* I2La2Sn (P-3m1, No. 164): r²SCAN+D3(BJ) energy of formation -1.6 eV per atom
* Ga5Hf2 (P4/mbm, No. 127): MACE-MPA-0 (machine-learned potential) energy of formation -0.3 eV per atom
* HfZrV2S8 (C2/m): rVV10 energy of formation -1.3 eV per atom
* N5Nb3Ta (Cm, No. 8): PBEsol energy of formation -1.3 eV per atom
* BaLaNO (Pca21, No. 29): HSE06 energy of formation -1.9 eV per atom
* PS2SeZn (C2/m, No. 12): PET-OMAD-S+D3(BJ) (machine-learned potential) energy of formation -0.4 eV per atom
* B6Sr (Pm-3m, No. 221): r2SCAN energy of formation -0.5 eV per atom [expt.: formation enthalpy -50.4 kcal/mol (298 K)]
* InMg3Zn2 (P4/mmm, No. 123): PBEsol+D3(BJ) (remark: doubtful: it includes the strain energy of another functional's geometry) energy of formation -0.1 eV per atom
* Pt2RbSe3 (R-3m, No. 166): LAK (remark: doubtful: it includes the strain energy of another functional's geometry) energy of formation -0.8 eV per atom
* GaO4V (C2/m, No. 12): r2SCAN energy of formation -2.3 eV per atom
* Cu2ZnSiS3Te (Cc): PBEsol energy of formation -0.4 eV per atom
* AlMn2Mo (Fm-3m, No. 225): r2SCAN (remark: doubtful) energy of formation -0.2 eV per atom
* Cd4O2SeS (I-4): AM05 (remark: doubtful: it includes the strain energy of another functional's geometry) energy of formation -0.7 eV per atom
* BaO (P63/mmc): r2SCAN energy of formation -2.7 eV per atom [expt.: BaO (Fm-3m): formation enthalpy -553.5 kJ/mol]
* Ti2HfMoC4 (C2/m): PET-OMAD-S (machine-learned potential) energy of formation -0.7 eV per atom
* Li2Na2NbTa3Te8 (Cm, No. 8): PET-MAD-S 1.6 (machine-learned potential) energy of formation -0.7 eV per atom
* Hf2NiZr (P4/mmm, No. 123): HSE06 (remark: doubtful: it includes the strain energy of another functional's geometry) energy of formation -0.2 eV per atom
* Ta5Ti (P-6m2): r2SCAN energy of formation 0.2 eV per atom
* Co4Cu5AgAl4 (P-1): MACE-MPA-0 (machine-learned potential) energy of formation -0.1 eV per atom
* BiC4Y8 (C2/m, No. 12): HSE06 (remark: doubtful: it includes the strain energy of another functional's geometry) energy of formation -0.5 eV per atom
* GaHf2N (R3m, No. 160): r2SCAN energy of formation -1.2 eV per atom
* BaCu4P2 (C2/m, No. 12): LDA energy of formation -0.4 eV per atom
* Ag3AuSe2 (I4132): PET-OMAD-S+D3(BJ) (machine-learned potential) energy of formation 0.0 eV per atom [expt.: formation enthalpy -77 kJ/mol (at 298 K, by galvanic cell measurements)]
* HgMg3SeTe3 (R3m, No. 160): HSE06 energy of formation -0.9 eV per atom